The (110) surface of VCrFe2 [F-43m] (4.0 Å film) was studied in PBEsol, where its surface energy equals 2.96 J/m2.
Within r2SCAN+SOC, substitutional Sb on the Zr site (6-fold site) in hexagonal zirconium monoxide (with 11.1% antimony) is found to have an electronic density of states near the Fermi level (within about 0.4 eV) of 0.183 states/eV per atom.
Within r2SCAN+SOC, a neutral H interstitial in BaCaZnIn [F$\bar{4}$3m] (periodic cell with 32 atoms) is found to have an electronic density of states near the Fermi level (within about 0.4 eV) of 0.646 states/eV per atom.
Within rVV10, GeSiS$_3$ [P2$_1$/c] is found to have a mean atomic volume of 23.4 Å³ per atom.
Within BEEF-vdW, Ba₂IrZnO₆ [Fm3̄m] (remark: not the ground state) is found to have a max. atomic spin moment m$_s$ of 1.494 Bohr magnetons.
Within HSE06, a (110) film of Cs2NaTiBr6 (about 8 Å thick) is found to have a max. atomic spin moment m$_s$ of 0.904 Bohr magnetons.
Sr$_2$Ni$_3$Pd$_3$Sn [P1] was studied in SG4, where its mean atomic volume equals 18.1 Å³ per atom.
Within HISS, the (010) surface of V$_5$Mo [C2/m] (slab thickness = 8.5 Å) (remark: doubtful: it includes the strain energy of another functional's geometry) is found to have a surface energy of 2.78 J/m2.
A (100) film of V6Mo (about 9 Å thick ({332} on the underlying cubic axes)) was studied in PBEsol, where its E$_{vac}$ − E$_F$ equals 3.98 eV.
Substitutional Co on the Mg site in cubic magnesium peroxide (1/16 substitution) was studied in PBEsol (remark: doubtful: two programs disagree under PBEsol), where its substitutional energy equals 4.21 eV.
Within PET-MAD-S 1.6 (machine-learned potential), a neutral Se vacancy (next to 3 Mo) in NbMo3S4Se4 [P-6m2] (36-atom cell, from the pure elements) (remark: doubtful: it includes the strain energy of another functional's geometry) is found to have a formation energy of 2.49 eV.
The neutral Tl self-interstitial in La$_5$Tl$_3$ [C2/c] (in the thallium-rich limit, using a cell of 32 atoms) was studied in LDA (remark: doubtful: it includes the strain energy of another functional's geometry), where its formation energy equals 0.65 eV.
Substitutional Sb on the Ta site in trirutile Ta$_2$VO$_6$ (1/8 substitution) was studied in PBEsol (remark: not the ground state), where its total spin magnetic moment of the cell equals 10 Bohr magnetons and its max. atomic spin moment m$_s$ equals 1.756 Bohr magnetons.
The (101) surface of MgPd$_5$Ag$_4$ [P4/mmm] (slab thickness = 12.3 Å) was studied in rMS-RPBEl (remark: doubtful), where its E$_{vac}$ − E$_F$ equals 4.24 eV.
Within PBEsol, the (010) surface of Pd$_6$Cu$_5$Ge [Cmmm] (slab thickness = 6.3 Å) (remark: doubtful) is found to have an electronic density of states near the Fermi level (within about 0.2 eV) of 0.397 states/eV per atom.
Y$_2$Ni$_3$Cu [P6$_3$/mmc] was studied in r2SCAN, where its electronic density of states near the Fermi level (within about 0.4 eV) equals 0.570 states/eV per atom.
Substitutional Pd on the Cu site in CuCNS [P6$_3$mc] (1/8 substitution) was studied in HSE06, where its calculated max. energy gap near E$_F$ equals 2.741 eV and its calculated ε(lowest unoccupied) − ε(highest occupied) equals 0.000 eV. Experiment gives undoped CuCNS (P63mc) a band gap of 3.6 eV.
Within TM, Mn$_2$CoIrNi$_5$ [Cm] is found to have an electronic density of states near the Fermi level (within about 0.4 eV) of 1.134 states/eV per atom, a spin polarization near E$_F$ of -21.07 % and a max. atomic spin moment m$_s$ of 3.287 Bohr magnetons.
Ta2W2S7Te [P3m1] was studied in SCAN+rVV10, where its electronic density of states near the Fermi level (within about 0.4 eV) equals 0.350 states/eV per atom.
Within PBEsol, V substituting for Cr in TiCr2Pt9 [P4/mmm] (1 in 8) is found to have a cell length a of 3.878 Å, a c lattice constant of 11.63 Å, an average distance from the dopant site to its 12 nearest neighbors of 2.728 Å and a per-atom volume change ΔV/V$_0$ of 0.056 %.
Substitutional Pt on the Pd site (site 3 of 4) in TiPd$_9$Al$_2$ [P4/mmm] (1/36 substitution) was studied in r2SCAN-L (remark: doubtful: it includes the strain energy of another functional's geometry), where its substitutional energy equals -0.14 eV.
Within r2SCAN, a (110)-oriented film of TiTaMnIr (~9 Å thick) (remark: doubtful) is found to have a net spin moment of 0.16 Bohr magnetons per atom.
Within PBEsol, a neutral Al vacancy in La$_3$AgAl$_3$Ge$_2$ [P31m] (27-atom supercell, elemental reference states) is found to have a formation energy of 1.21 eV.
Substitutional Ag on the Pd site in LaRhPdGa$_2$ [I$\bar{4}$m2] (1/5 substitution) was studied in optB88-vdW, where its electronic density of states near the Fermi level (within about 0.4 eV) equals 0.696 states/eV per atom.
The (100) surface of Nb$_2$TiMoC$_4$ [I$\bar{4}$m2] (slab thickness = 11.0 Å) was studied in HSE06, where its electronic density of states near the Fermi level (within about 0.2 eV) equals 0.318 states/eV per atom.
Within HSE06+D3, a sheet of BiAs3S6 [P21/m] (2 layers) is found to have an E$_{vac}$ − E$_{CBM}$ of 4.22 eV.
Within HSE06, a neutral Ru vacancy in RuRh$_5$Pd$_2$ [I4/mmm] (32-atom supercell, elemental reference states) (remark: doubtful: it includes the strain energy of another functional's geometry) is found to have a formation energy of 1.76 eV.
A (001)-oriented film of thorium monocarbide (ThC) (~8 Å thick, outermost Th replaced by Zr) was studied in PBEsol+SOC, where its electronic density of states near the Fermi level (within about 0.2 eV) equals 0.666 states/eV per atom.
A (001)-oriented film of MgZrN$_2$ (approximately 11 Å in thickness, {11-20}-oriented in the parent hexagonal frame, calcium in place of the outermost magnesium) was studied in r2SCAN, where its ionization potential equals 3.10 eV.
Ti$_{10}$VSb$_5$ [C2] was studied in LDA, where its electronic density of states near the Fermi level (within about 0.4 eV) equals 1.053 states/eV per atom.
Within AM05, the (001) surface of GeSiO4 [P21/c] (7.0 Å film) is found to have an E$_{vac}$ − E$_{CBM}$ of 3.96 eV.
Within r2SCAN, substitutional Ti on the Hf site in hafnium diantimonide (HfSb$_2$) [P4/nmm] (1/8 substitution) is found to have an electronic density of states near the Fermi level (within about 0.4 eV) of 0.343 states/eV per atom.